First-principles data

Formula & Symmetry & Case & Method & Remark & Result & measured \\
\hline
Ti2MoAu intermetallic & Fm-3m & - & MACE-MPA-0 (machine-learned potential) & - & lowest optical-branch frequency at the BZ center (negative for an imaginary mode) 158.3 cm^-1 & - \\
SrPdAs & Cmcm & - & r2SCAN+rVV10 & doubtful & D(E) averaged from about 0.4 eV below to about 0.4 eV above EF 0.562 states/eV per atom & - \\
C15 Ir2Lu & - & - & PBEsol & - & calculated energy gap 0.0 eV & band gap 0 eV (a metal, no gap) \\
barium tantalum selenide (BaTa2Se6) & P-31m & - & v2-sregTM & doubtful & CBM effective mass 0.73 mₑ & - \\
CoPdAg2In intermetallic & P3m1 & - & r2SCAN+rVV10 & - & average volume per atom 18 Å³ per atom & - \\
Sc2AgZn & Cmcm & - & HSE06 & - & enthalpy of formation -0.3 eV per atom & - \\
HfCuRhIn intermetallic & F-43m & - & HISS & - & average volume per atom 16 Å³ per atom & - \\
SnHg3SeTe3 & P4/mmm & keeping the Pb3SnSeTe3 lattice & HSEsol & - & calculated energy gap 0.0 eV & - \\
Sc3In2P2N3 & C2/m & - & HSE06 & doubtful: it includes the strain energy of another functional's geometry & enthalpy of formation -0.8 eV per atom & - \\
CsK2InCl6 & R3 & -2% biaxial strain in the (0001) plane & r2SCAN & - & static εr 5 & - \\
CCl2F2 & Fdd2 & at p = 3 GPa & rVV10 & - & average volume per atom 16 Å³ per atom & - \\
AuZn2Ga intermetallic & P4/mmm & - & PBEsol & - & lowest optical-branch frequency at the BZ center (negative for an imaginary mode) 66.17 cm^-1 & - \\